We ran DFT-r2SCAN on Hf2OsIrP2 in P-62m (no spin) and found that its enthalpy of formation is -1.0 eV/atom. We ran DFT-r2SCAN on zinc-blende MnSe in F-43m and found that its largest atom-resolved magnetic moment is 4.25 μB, its saturation magnetisation μ_0M_s is 0.00 T and its energy of the lowest non-ferromagnetic order relative to the ferromagnetic state is -137 meV per magnetic atom. We ran DFT-r2SCAN on VMn in Pm-3m and found that its magnetic moment is 0.1 μ_B/atom. We ran DFT-r2SCAN on LaCoMnO6 in P312 and found that its formation energy ΔEcp relative to the most competing phases is 24 meV per atom. As measured, SrFe2As2 (I4/mmm) has a density of 6.098 g/cm³ (ThCr2Si2 type, single crystal, 250 K, single-crystal x-ray diffraction). When SrFe2As2 (Sr-122) in I4/mmm is calculated with DFT-PBE, the density is 6.12 g/cm3, the formation energy ΔEcp relative to the most competing phases is -38 meV per atom, the cohesive energy of the solid is 4.03 eV/atom and the electronic density of states at the Fermi level N(EF) is 0.18 per eV per atom. As measured, LaFeO3 (Pnma) has an ordered moment of 4.4 μB (for Fe, at 110 K, by neutron diffraction, on a polycrystal). As measured, LaFeO3 (orthoferrite (perovskite), Pnma) has a saturation magnetisation of 0.00829 T (298 K, weak net moment of canted antiferromagnet). When rhombohedral lanthanum orthoferrite is calculated with DFT-r2SCAN, the largest atom-resolved magnetic moment is 3.79 μB, the saturation magnetisation μ_0M_s is 0.00 T and the energy of the lowest non-ferromagnetic order relative to the ferromagnetic state is -326 meV per magnetic atom. We ran DFT-r2SCAN on ZnPt(CN)4 in P42/mcm and found that its enthalpy of formation is 0.1 eV/atom. When Mn2AsP in P-6m2 is calculated with DFT-r2SCAN, the lattice mismatch strain with GaAs(111) for the best simple match that retains symmetry is 12.4 %. Experiment gives La2NiO4 (P42/ncm) an ordered moment of 1.7 μB (for Ni, roughly). We ran DFT-r2SCAN on high-temperature tetragonal La2NiO4 and found that its largest atom-resolved magnetic moment is 1.50 μB, its saturation magnetisation μ_0M_s is 0.00 T and its energy of the lowest non-ferromagnetic order relative to the ferromagnetic state is -208 meV per magnetic atom. We ran r²SCAN+U+rVV10 on Cs2MnCl6 in Fm-3m and found that its minimum matching area on ZnO(0001) within 2% lattice mismatch is 102 Å². We ran DFT-r2SCAN on MnCo in Pm-3m and found that its misfit strain for the best symmetry-preserving match to Si(001) is 4.2 %, its minimal coincident interface area (MCIA) with Si(001) at 2% tolerance is 74 Å², its misfit strain for the best simple symmetry-preserving match to Si(001) is 4.2 % and its strain ε at the optimal simple lattice match with Si(001) is 4.2 %. We ran r²SCAN, by a search for non-collinear orders on B2 MnRh and found that its net moment μ_net with unconstrained spin directions is 0.00 μB per formula unit. When 2H-CuFeO2 in P63/mmc is calculated with r²SCAN+U, the computed smallest direct band-gap energy Eg,dir is 0.93 eV. We ran DFT-r2SCAN on HfTiOs2P2 in P-62m and found that its enthalpy of formation is -0.9 eV/atom. When SrH2SiO4 in I-42d is calculated with DFT-r2SCAN, the magnetic moment is 0.0 μ_B/atom. When BaSr2SiO5 in I4/mcm is calculated with DFT-HSE06, the computed energy band gap is 5.4 eV.